Task: estimate the revM11 result for C40 CrSi2 (space group P6222) (-1.5% biaxial strain in the (0001) plane, other dimensions held).
Answer: calculated smallest direct gap 6.344 eV
Experimentally, unstrained CrSi2 (P6222) has a smallest direct gap of 0.67 eV (optical absorption).

Task: estimate the r²SCAN+D3(BJ) result for CdI2-type HfS2 ([1-100], [11-20] shear strain component = +2.4%).
Answer: calculated smallest direct gap 2.177 eV

Q: What does TPSSh give for cubic Sr3GeO5 (space group P-43m, No. 215) (at p = 15 GPa)?
A: The calculated smallest direct gap is 3.741 eV.

Q: What does DD-RSH-CAM give for scheelite-type MoSrO4 (biaxially strained by +1.5% in the (100) plane)?
A: The calculated smallest direct gap is 7.075 eV.

Task: estimate the r²SCAN0 result for cubic NbAu3Te4 (space group P-43m, No. 215) (biaxially strained by -2% in the (110) plane).
Answer: calculated smallest direct gap 2.503 eV

Q: What does hybrid DFT (HSE06) give for NaKZnS2 (space group P3m1)?
A: The calculated smallest direct gap is 1.340 eV.

Task: estimate the ωB97X result for monoclinic GaAl2As2Bi (space group Cm, No. 8).
Answer: calculated smallest direct gap 4.927 eV

Task: estimate the DD-RSH-CAM result for hexagonal Sr3Li3P2Sb (space group P-62m, No. 189).
Answer: calculated smallest direct gap 1.779 eV

Task: estimate the PBEsol+SOC result for tetragonal V2BiLuO8 (space group I-4, No. 82).
Answer: calculated smallest direct gap 2.220 eV

Q: What does GFN1-xTB (tight binding) give for tetragonal B2PAs (space group P-4m2, No. 115) (-2.4% [100] uniaxial strain)?
A: The calculated smallest direct gap is 1.504 eV.

Q: What does r²SCAN+rVV10 give for rhombohedral BN?
A: The calculated smallest direct gap is 5.378 eV.
Experiment gives BN (hexagonal (layered), P63/mmc) a smallest direct gap of 6.42 eV (film, 300 K, photocurrent excitation spectroscopy).

Q: What does hybrid DFT (HSE06) give for tetragonal Mg4SSe2Te (space group P-4m2, No. 115)?
A: The calculated smallest direct gap is 3.020 eV.

Q: What does mBJ give for orthorhombic Cu2GeSSe2 (space group Cmc2_1, No. 36)?
A: The calculated smallest direct gap is 0.533 eV.

Task: estimate the hybrid DFT (HSE06) result for Ba2PI (space group R-3m).
Answer: calculated smallest direct gap 1.891 eV

Q: What does DD-RSH-CAM give for trigonal TePI (space group P3m1, No. 156) (using the TeAsI cell parameters)?
A: The calculated smallest direct gap is 1.300 eV.

Task: estimate the r²SCAN+D4 result for stibnite Sb2S3 (biaxially strained by +4.5% in the (001) plane).
Answer: calculated smallest direct gap 1.273 eV
Experiment gives unstrained Sb2S3 (Pnma) a smallest direct gap of 1.72 eV (single crystal, optical absorption).

Q: What does DFT (r2SCAN) give for trigonal Mg3Sb2 (space group P-3m1, No. 164)?
A: The calculated smallest direct gap is 1.747 eV.

Task: estimate the HISS result for rhombohedral Cd3HgS3Se (space group R3m, No. 160).
Answer: calculated smallest direct gap 1.577 eV

Q: What does HISS give for orthorhombic Ga3NAs2 (space group Imm2, No. 44) (remark: doubtful)?
A: The calculated smallest direct gap is 0.585 eV.

Task: estimate the WC result for orthorhombic MgNa2KH5 (space group Immm, No. 71).
Answer: calculated smallest direct gap 3.300 eV

Task: estimate the rVV10 result for rhombohedral ZnGaScO4 (space group R3m, No. 160) (biaxially strained by -0.75% in the (0001) plane).
Answer: calculated smallest direct gap 2.035 eV

Task: estimate the B1WC result for Ga4AlP4Sb (space group Imm2) (-3% biaxial strain in the (001) plane, other dimensions held).
Answer: calculated smallest direct gap 1.366 eV

Task: estimate the optB86b-vdW result for monoclinic In3PS3 (space group Cm, No. 8) (using the In3AsS3 cell parameters).
Answer: calculated smallest direct gap 0.420 eV

Task: estimate the DFT (PBEsol) result for orthorhombic Zn4SnS5 (space group Imm2, No. 44) (using the SnZn4Se5 cell parameters) (remark: doubtful: the cells may differ in a second way, such as a distortion that only some of them made, so their differences needn't come from the stated change).
Answer: calculated smallest direct gap 1.807 eV